CaRu2BPb2 in P4/mmm by PBEsol (remark: without LO-TO splitting) → highest zone-center phonon 492 cm⁻¹
WZrSe₄ in Cmm2 by GFN1-xTB (tight binding) (remark: doubtful: it relaxed to a cell whose proportions differ from the given one's by over 8%) → lowest optical phonon at the zone centre (negative if imaginary) 77.97 cm⁻¹
ordered Cd₀.₇₅Hg₀.₂₅Te in Pm3̄m by r²SCAN+D3(BJ) → density of states within about 0.2 eV of the Fermi level 0.375 states/eV per atom
orthorhombic La₂CuO₄ by HSE06 → calculated band gap 0.0 eV
SnSb₂Te₄ in R3̄m, at 1.5 GPa by rev-vdW-DF2 → volume 31 Å³ per atom; vs expt.: SnSb2Te4 (R-3m) at ambient pressure: volume 31.94 Å³/atom (diffraction)
AgCo₅Al₆ in Cmmm by BEEF-vdW → magnetic moment 0.2 μB per atom
PbS in I4/mmm by r²SCAN+rVV10 → volume 26 Å³ per atom; vs expt.: PbS (Fm-3m): volume 26.06 Å³/atom (250 K, diffraction)
CdSnMg₂O₄ in Pmm2 by r²SCAN+rVV10 → lattice constant a 5.587 Å, lattice constant b 5.632 Å, lattice constant c 4.038 Å, density 4.492 g/cm³, mean distance to the nearest neighbour 2.035 Å